Calculated properties

| formula | space group | case | experimental value | theory | remark | result |
|---|---|---|---|---|---|---|
| K4Ag2SbBi | Amm2 | - | - | HSE | - | theoretical bandgap 1.56 eV |
| FeNb2O6 | C2/m | (001) surface, 6.0 Å film | - | HISS | doubtful: it includes the strain energy of another functional's geometry | surface energy per unit area 1.11 J/m2 |
| tetragonal W4Rh5Zn | P4/mmm, No. 123 | (110) facet, 7.8 Å film | - | DFT-LDA | doubtful: it includes the strain energy of another functional's geometry | surface energy per unit area 3.56 J/m2 |
| tetragonal BaCaZn | P4/nmm, No. 129 | (110) facet, 8.1 Å film | - | BEEF-vdW | - | WF 2.81 eV |
| orthorhombic As5P | Aem2, No. 39 | freestanding sheet, 1 layer | - | r2SCAN+D3(BJ) | doubtful | ionisation energy 4.47 eV |
| AuAgIn | P4/nmm | (001) surface, 8.7 Å film | - | r²SCAN | - | mean distance to the closest neighbouring atom 2.770 Å; separation of the film's two opposite outermost atomic planes 6.843 Å; shortest interatomic distance d_min 2.767 Å |
| orthorhombic cadmium diphosphide (CdP2) | Pna21, No. 33 | tin substitutional on phosphorus (site 2 of 2), 1 in 16 | undoped CdP2 (P43212): band gap = 2.06 eV (single crystal, 300 K) | HSE | - | theoretical maximum bandgap in the neighbourhood of the Fermi energy 1.198 eV; theoretical occupied-unoccupied gap 0.000 eV |
| Y4ZnAl3 | P4/mmm | (110) surface, 12.4 Å film | - | HSEsol | - | WF 3.59 eV |